Calculations on intermetallic Mo₃Al₅ (No. 47) with DFT (PBEsol) yield an average DOS within approximately ±0.4 eV of the Fermi level of 0.639 states/eV per atom. Calculations on As substituting for Se in Cd3ZnTe2Se2 (Cmm2) (25% As) with DFT (LDA) yield a calculated largest gap near EF of 0.286 eV and a calculated HOMO-LUMO energy gap ΔEHL of 0.000 eV. With DFT (PBE), we obtain for MnWO4 (P2/c) a total magnetic moment per atom of 0.8 μ_B/atom. With DFT (PBEsol), we obtain for the (11-20) surface of VNbN2 (P-6m2) (8.5 Å film) an average DOS within approximately ±0.2 eV of the Fermi level of 0.378 states/eV per atom and a spin polarisation of the electronic states near the Fermi level of -6.07 %. With CHGNet 0.3.0 (machine-learned potential), we obtain for FeAsS (P21/c) a volume of 15 Å^3/atom. When FeAsS (P21/c) is measured, the volume is 14.62 Å³/atom (diffraction). Calculations on a nitrogen-for-oxygen substitution (N_O) (site 2 of 3) in Cd₃TeO₆ (cadmium orthotellurate) (No. 14) (x_N = 8.33%) with mBJ yield a total spin moment ms of the cell of 1 μB and a maximum site-projected spin moment of 0.609 μB. Calculations on the neutral tantalum vacancy (V_Ta) in potassium tantalum niobium oxide K₃Ta₂NbO₉ (No. 164) (30 atoms/cell) with RPBE yield a calculated largest gap near EF of 1.361 eV and a calculated HOMO-LUMO energy gap ΔEHL of 0.000 eV. With DFT (PBEsol), we obtain for the titanium niobium tantalum silicide TiNb₂TaSi₄ (No. 25) a lattice constant a of 3.351 angstrom, a cell length b of 7.791 angstrom and a c of 4.688 angstrom. With RPBE, we obtain for the (111) surface plane of Pd (palladium) (d_slab = 11.2 Å) a work function φ of 4.9 eV. As measured, the (111) surface of Pd (Fm-3m) has a work function of 5.67 eV ((111) face, from a review of measurements). With PBE+D3, we obtain for the neutral antimony vacancy (V_Sb) (next to 2 Al and 2 In) in indium gallium aluminum antimonide InGaAl₂Sb₄ (No. 25) (32-site supercell, all Δμ = 0 relative to the elemental phases) a defect formation enthalpy ΔHf of 2.6 eV. With DFT (PBEsol), we obtain for the neutral carbon vacancy (V_C) (site 2 of 3) in 6H-silicon carbide (No. 186) (48 atoms/cell) an avg. 1NN radial relaxation around the defect (+ outward, − inward) of 0.006 angstrom and a largest displacement of a host atom of 0.097 angstrom. With DFT (PBE), we obtain for AlB2-type titanium diboride(112̄0) surface (No. 191) (d_slab = 10.6 Å) an average DOS within approximately ±0.2 eV of the Fermi level of 0.453 states/eV per atom. With MACE-MPA-0 (machine-learned potential), we obtain for intermetallic CoNiCuSn(010) surface (No. 11) (d_slab = 8.6 Å) a surface energy per unit area of 1.2 J m⁻². Calculations on NaCl-type tin selenide with DFT (r2SCAN) (remark: doubtful: it includes the strain energy of another functional's geometry) yield an E_f of -0.4 eV/atom. Measurements on SnSe (Pnma) find a formation enthalpy of -86.4 kJ/mol. With PBE0, we obtain for Mg₃B₂S₆ (No. 58) a calculated Eg of 3.6 eV. Calculations on 2H-SnS2 (P-3m1) with PBE+D3(BJ) yield a lattice constant a of 3.670 angstrom, a c of 5.777 angstrom, a crystallographic density Dx of 4.505 g/cm^3, an average distance from each atom to its closest neighbor of 2.584 angstrom and a mean layer spacing of 5.777 angstrom. Experimentally, SnS2 (P-3m1) has a = 3.65, c = 5.9 Å (1T layered) and a density of 4.5 g/cm³ (berndtite, synthetic). With HSE06@PBE, we obtain for GeSi₃(001) surface (No. 10) (H-passivated thin film, t = 20.3 Å) an ionization potential (IP) of 4.7 eV. With DFT (LDA), we obtain for CdCuSeSO₈ (No. 8) (remark: doubtful: it includes the strain energy of another functional's geometry) an E_f of -1.1 eV/atom. With DFT (PBE), we obtain for the (100) surface of NbMo (Cmmm) (6.5 Å film) an average DOS within approximately ±0.2 eV of the Fermi level of 1.925 states/eV per atom. Calculations on CuZnSSe(112̄0) surface (No. 156) (d_slab = 5.7 Å) with PET-OMat-S (machine-learned potential) yield a surface energy per unit area of 0.4 J m⁻². With DFT (PBE), we obtain for B20 cobalt monosilicide(001) surface (No. 198) (d_slab = 4.4 Å) an average distance from each atom to its closest neighbor of 2.288 angstrom, a geometric slab thickness excluding atomic radii of 2.842 angstrom and a minimum interatomic distance of 2.275 angstrom. Calculations on an atomically thin sheet of MgAu₂SiS₄ (No. 31) (1 ML) with DFT (LDA) yield an ionization potential (IP) of 5.6 eV. With DFT (PBEsol), we obtain for a neutral Hg vacancy in LiHg (R-3m) (32-atom cell) an average DOS within approximately ±0.4 eV of the Fermi level of 0.334 states/eV per atom. With MACE-MPA-0 (machine-learned potential), we obtain for GaAl₂AsSb₂ (No. 44) a Debye temperature from elastic constants of 271.0 K.